Simulation summary

Q: What does r²SCAN give for La3GaO6 in Cmc2_1?
A: The formation energy is -3.34 eV/atom.

Q: What does r2SCAN+rVV10 give for Cu2HgSiSeS3 in Cm?
A: The mass per unit volume is 5.59 g/cc, the energy above the convex hull of competing phases is 30 meV/atom and the cohesive energy per atom is 3.68 eV/atom.

Q: What does HSE06 give for CuGa3P2Se2 in P-4m2?
A: The theoretical energy gap is 1.57 eV.

Task: estimate the r²SCAN result for ScIn(BO3)2 in R-3.
Answer: shear modulus G 82 GPa and elastic modulus 214 GPa

Task: estimate the perturbation theory (r2SCAN) result for Bi2OSe2 in P4/nmm (temperature: 900, bands: hse06, carriers: holes, doping: 19).
Answer: clamped-ion permittivity ε∞ used for AMSET transport calculations 16.7

When ZrSiSe (P4/nmm) is measured, the volume is 18.30 Å³/atom (diffraction).
Q: What does r²SCAN give for ZrSiSe in P4/nmm?
A: The volume is 18.8 Å³ per atom.

Task: estimate the r²SCAN result for NaGd2Te3 in Immm.
Answer: volume 30.9 Å³ per atom

Q: What does PBEsol give for Pt5B2 in C2/c?
A: The formation energy is -0.20 eV/atom.

Q: What does r2SCAN with the coupling to phonons give for Mg2Pd5Sb in Pbam?
A: The Sommerfeld constant γ from r2SCAN is 10.18 mJ/(mol K²).

Task: estimate the r2SCANh result for BaSn3O4 in P-62c.
Answer: total magnetic moment per atom 0.00 μB/atom

Q: What does r²SCAN give for Y2ThPd in Pnma?
A: The theoretical energy gap is 0.00 eV.

Q: What does r²SCAN give for Zr6PtBi2 in P-62m?
A: The mass per unit volume is 9.40 g/cc, the energy above the convex hull of competing phases is -55 meV/atom, the cohesive energy per atom is 5.54 eV/atom and the D(EF) is 0.63 per eV per atom.